Computed values

ordered WSi<sub>0.5</sub>Ge<sub>0.5</sub> (Pmmm, no. 47) was studied in BEEF-vdW, where its DOS within ~0.2 eV of E<sub>F</sub> equals 0.692 states/eV per atom, its average Fermi velocity equals 6.310 10⁵ m/s, its Drude plasma energy ħω_p averaged over directions equals 7.919 eV and its orientationally averaged ρλ figure of merit equals 6.001 10⁻¹⁶ Ω m².

Within HISS, Ga1 Mn1 Si1 (I4/mmm, no. 139) is found to have a DOS within ~0.2 eV of E<sub>F</sub> of 0.164 states/eV per atom, a Hill-averaged shear modulus G<sub>H</sub> of 101.8 GPa, a Young's modulus E in the Hill approximation of 253.5 GPa, a single-crystal elastic constant C11 of 316.4 GPa, a single-crystal elastic constant C12 of 103.8 GPa and a single-crystal elastic constant C13 of 77.30 GPa.

Within PBEsol, C1 Cr3 (Immm, no. 71) is found to have a DOS within ~0.2 eV of E<sub>F</sub> of 1.035 states/eV per atom and an average Fermi velocity of 2.802 10⁵ m/s.

Within HSE06, Ge1 Mg1 V1 (P4/nmm, no. 129) is found to have a DOS within ~0.2 eV of E<sub>F</sub> of 0.437 states/eV per atom, a Hill-averaged shear modulus G<sub>H</sub> of 59.37 GPa, a Young's modulus E in the Hill approximation of 148.6 GPa, a single-crystal elastic constant C11 of 159.5 GPa, a single-crystal elastic constant C12 of 93.73 GPa and a single-crystal elastic constant C13 of 44.81 GPa.

V2Co3Al (P4/mmm) was studied in v2-sregTM, where its DOS within ~0.2 eV of E<sub>F</sub> equals 0.570 states/eV per atom, its spin polarisation near the Fermi level equals 83.77 % and its largest atomic spin magnetic moment equals 1.367 Bohr magnetons.

In1 N1 Ti3 (Pmmm, no. 47) was studied in LDA, where its DOS within ~0.2 eV of E<sub>F</sub> equals 0.757 states/eV per atom.

Within LDA, Au1 Ta3 (Pm-3n, no. 223) (on the lattice of Hf3Au) is found to have a DOS within ~0.2 eV of E<sub>F</sub> of 1.570 states/eV per atom.

Within r2SCAN+SOC, Ag2 Cu1 Si1 Te4 (I-42m, no. 121) (+2% uniaxial strain along [001]) is found to have a DOS within ~0.2 eV of E<sub>F</sub> of 0.437 states/eV per atom, a total energy per atom referenced to zero strain of 1.115 meV/atom and a uniaxial stress σ (positive in tension) of 0.664 GPa.

Within r²SCAN, Ti4AuAg (P4/mmm) is found to have a DOS within ~0.2 eV of E<sub>F</sub> of 0.483 states/eV per atom, a Drude plasma energy ħω_p averaged over directions of 3.710 eV, a basal-plane Drude plasma energy ħω_p of 3.693 eV, a bare c-axis plasma frequency ω<sub>p</sub>,c of 3.742 eV, an orientationally averaged ρλ figure of merit of 17.10 10⁻¹⁶ Ω m² and an ab-plane ρ × λ of 18.47 10⁻¹⁶ Ω m².

Cu1 Ge1 Sr1 (P6<sub>3</sub>/mmc, no. 194) was studied in r2SCAN+D3(BJ)-ATM, where its DOS within ~0.2 eV of E<sub>F</sub> equals 0.741 states/eV per atom.

Ag1 Pt1 Ti1 (I4mm, no. 107) was studied in r2SCAN+SOC, where its DOS within ~0.2 eV of E<sub>F</sub> equals 0.460 states/eV per atom.

Within HSE06, ordered Hf<sub>0.2</sub>Zr<sub>0.8</sub> (Immm, no. 71) (remark: doubtful: the cells may differ in a second way, such as a distortion that only some of them made, so their differences needn't come from the stated change) is found to have a DOS within ~0.2 eV of E<sub>F</sub> of 0.595 states/eV per atom.

ZrW2Si2 (P4/mbm) was studied in vdW-DF-cx, where its DOS within ~0.2 eV of E<sub>F</sub> equals 0.657 states/eV per atom.

Ti2Ru2C3 (C2/m) was studied in HISS, where its DOS within ~0.2 eV of E<sub>F</sub> equals 0.364 states/eV per atom.

Within revTPSS, Co1 Ge1 Ni1 Si3 (R3m, no. 160) (+1.6% uniaxial strain along [0001]) is found to have a DOS within ~0.2 eV of E<sub>F</sub> of 0.203 states/eV per atom.

Ag1 Au1 (P4/nmm, no. 129) was studied in LDA, where its DOS within ~0.2 eV of E<sub>F</sub> equals 0.280 states/eV per atom and its average Fermi velocity equals 11.95 10⁵ m/s.

C3 Ta3 Ti2 W1 (P3m1, no. 156) was studied in rev-vdW-DF2, where its DOS within ~0.2 eV of E<sub>F</sub> equals 0.644 states/eV per atom.

2H-NbS<sub>2</sub> (P6<sub>3</sub>/mmc, no. 194) (+6.75% shear strain between [1-100] and [0001]) was studied in MS1, where its DOS within ~0.2 eV of E<sub>F</sub> equals 0.888 states/eV per atom.

As1 Ba1 Pt2 (I-42d, no. 122) (-2% uniaxial strain along [110]) was studied in r²SCAN (remark: doubtful), where its DOS within ~0.2 eV of E<sub>F</sub> equals 0.272 states/eV per atom.

Fe3 Ge1 (Pm-3m, no. 221) (-3% uniaxial strain along [111]) was studied in r²SCAN, where its DOS within ~0.2 eV of E<sub>F</sub> equals 0.402 states/eV per atom, its average Fermi velocity equals 5.127 10⁵ m/s, its spin polarisation near the Fermi level equals 9.66 %, its largest atomic spin magnetic moment equals 2.719 Bohr magnetons, its total energy per atom referenced to zero strain equals 10.36 meV/atom and its uniaxial stress σ (positive in tension) equals -8.882 GPa. Experiment gives unstrained Fe3 Ge1 (Pm-3m) an ordered moment of 2.2 μB (for Fe, by magnetisation measurements).

Au1 Pd2 Zr1 (I4/mmm, no. 139) was studied in LDA, where its DOS within ~0.2 eV of E<sub>F</sub> equals 0.319 states/eV per atom and its average Fermi velocity equals 5.982 10⁵ m/s.

La3RuSb (Pm-3m) was studied in PBEsol, where its DOS within ~0.2 eV of E<sub>F</sub> equals 0.864 states/eV per atom, its Hill-averaged shear modulus G<sub>H</sub> equals 24.09 GPa, its Young's modulus E in the Hill approximation equals 63.68 GPa, its ν (Hill average) equals 0.322, its polycrystalline P-wave velocity equals 3.638 km/s and its transverse sound velocity v<sub>t</sub> of the polycrystalline aggregate equals 1.865 km/s.

Nb2 Se6 Sn1 (P-3m1, no. 164) was studied in HSE06+D3(BJ), where its DOS within ~0.2 eV of E<sub>F</sub> equals 0.400 states/eV per atom, its Hill-averaged shear modulus G<sub>H</sub> equals 34.99 GPa, its Young's modulus E in the Hill approximation equals 85.78 GPa, its single-crystal elastic constant C11 equals 145.8 GPa, its single-crystal elastic constant C12 equals 38.54 GPa and its single-crystal elastic constant C13 equals 18.15 GPa.

As2 Cd1 In1 (P2/m, no. 10) was studied in LDA, where its DOS within ~0.2 eV of E<sub>F</sub> equals 0.424 states/eV per atom and its average Fermi velocity equals 6.981 10⁵ m/s.

Within HSE06, Ir1 La1 Sc1 (P4/nmm, no. 129) is found to have a DOS within ~0.2 eV of E<sub>F</sub> of 0.936 states/eV per atom.

Mo2Ag2Cu (I4mm) was studied in LDA, where its DOS within ~0.2 eV of E<sub>F</sub> equals 0.701 states/eV per atom.

Se4 Sn3 (C2/m, no. 12) was studied in BEEF-vdW, where its DOS within ~0.2 eV of E<sub>F</sub> equals 0.411 states/eV per atom.

Al1 B4 N3 P2 (Cm, no. 8) was studied in LDA, where its DOS within ~0.2 eV of E<sub>F</sub> equals 0.131 states/eV per atom.

S4 Te2 Zr3 (P3m1, no. 156) was studied in r²SCAN, where its DOS within ~0.2 eV of E<sub>F</sub> equals 0.204 states/eV per atom.

Within HSE06, Ir1 Sc1 Ti1 (P-62m, no. 189) is found to have a DOS within ~0.2 eV of E<sub>F</sub> of 0.820 states/eV per atom.

ordered RhSn<sub>1.5</sub>Ge<sub>0.5</sub> (Fmm2, no. 42) was studied in PBEsol, where its DOS within ~0.2 eV of E<sub>F</sub> equals 0.398 states/eV per atom, its Hill-averaged shear modulus G<sub>H</sub> equals 54.59 GPa, its Young's modulus E in the Hill approximation equals 143.8 GPa, its ν (Hill average) equals 0.318, its polycrystalline P-wave velocity equals 4.630 km/s and its transverse sound velocity v<sub>t</sub> of the polycrystalline aggregate equals 2.394 km/s.

Within r²SCAN, Li (Im-3m) (+2.4% uniaxial strain along [001], other dimensions held) is found to have a DOS within ~0.2 eV of E<sub>F</sub> of 0.441 states/eV per atom, an average Fermi velocity of 9.309 10⁵ m/s, a Drude plasma energy ħω_p averaged over directions of 6.910 eV, a basal-plane Drude plasma energy ħω_p of 6.915 eV, a bare c-axis plasma frequency ω<sub>p</sub>,c of 6.899 eV and an orientationally averaged ρλ figure of merit of 9.804 10⁻¹⁶ Ω m². When unstrained Li (Im-3m) is measured, the plasma energy is 6.4 eV (Drude fit to optical data) and the plasma energy is 6.4 eV (by fitting optical data).